| Compound | Space group | measured | Functional | Remark | Volume per atom [Å³ per atom] |
|---|---|---|---|---|---|
| Hf2Zr2Ir2CoNi | P-4m2 | - | PBEsol | - | 16.5 |
| Y2OsNiSi3Ge | Pm | - | r2SCAN | - | 17.4 |
| ScInW2O8 | P-3m1 | - | SevenNet-l3i5 (machine-learned potential) | - | 19.3 |
| ZrAuAl2 | Cmcm | - | PET-OMat-S (machine-learned potential) | - | 18.0 |
| RbVOI4 | C2/m | - | r²SCAN+D3(BJ) | - | 32.6 |
| IrAsTe | P213 | - | MACE-MPA-0 (machine-learned potential) | - | 20.5 |
| YRuZn2 | I4/mmm | - | PBEsol | - | 16.3 |
| Y5SnS4 | I4/m | - | MACE-MPA-0 (machine-learned potential) | - | 23.0 |
| Y5AgSe4 | C2/m | - | r2SCAN | - | 24.5 |
| MnCo2Ni | P4/mmm | - | BEEF-vdW | doubtful | 11.5 |
| ordered Ta1.5Nb1.5Co2Cu | I4/mmm | - | HSE06 | doubtful: the cells may differ in a second way, such as a distortion that only some of them made, so their differences needn't come from the stated change | 14.2 |
| K2Rb2CdP2 | R3m | - | PBEsol | - | 37.2 |
| NiO2 | P6_3mc | - | r²SCAN+D3(BJ) | - | 9.8 |
| ordered MoAs0.25P0.75 | Pm | - | MACE-MPA-0 (machine-learned potential) | - | 14.9 |
| CaPb2Te3 | P-3m1 | - | SOGGA | - | 32.5 |
| U2CoPtSn | Pmc2_1 | - | SevenNet-0 (machine-learned potential) | doubtful: it relaxed to a cell whose proportions differ from the given one's by over 8% | 19.5 |
| LiAlO2 | I41/amd | LiAlO2 (P41212): volume = 10.43 Å³/atom (345 K, diffraction) | rigid-ion Morse (force field) | - | 7.8 |
| Na4Ag2SbBi | Amm2 | - | HSE06 | - | 27.2 |
| PbSnSTe | P2_1/m | - | HSE06 | - | 29.7 |
| Mg2Al2S3Te2 | P-3m1 | - | rVV10 | - | 24.6 |
| Cs2SO3 | P-3m1 | - | HSE06 | - | 24.0 |
| MnFe3Zn2Al2 | Fmmm | - | r2SCAN | - | 12.9 |
| ordered Mg0.5Cd0.5S | Cm | - | r2SCAN | - | 23.9 |
| ScTe | P6_3/mmc | volume = 24.71 Å³/atom (293 K, diffraction) | r2SCAN | - | 25.4 |
| ordered Mg0.5Zn0.5S0.25Se0.25Te0.5 | P-4 | - | HSE06 | - | 26.7 |
| Cs2PdH2 | I4/mmm | - | r2SCAN | - | 27.1 |
| VFe2Pd4Pt2 | C2/m | - | r2SCAN | doubtful | 14.3 |
| Sc2SiO5 | I41/amd | - | PBEsol | - | 12.3 |
| ordered Cd0.4Zn0.6S0.4Se0.6 | Imm2 | - | PET-OMAD-S+D3(BJ) (machine-learned potential) | - | 22.5 |
| Sc5SiS5 | C2/m | - | PBEsol | - | 19.0 |
| Al6AsP5 | R3 | - | PET-MAD-S 1.6+D3(BJ) (machine-learned potential) | - | 20.7 |
| TiAgAl3 | P3m1 | - | PBEsol | - | 17.8 |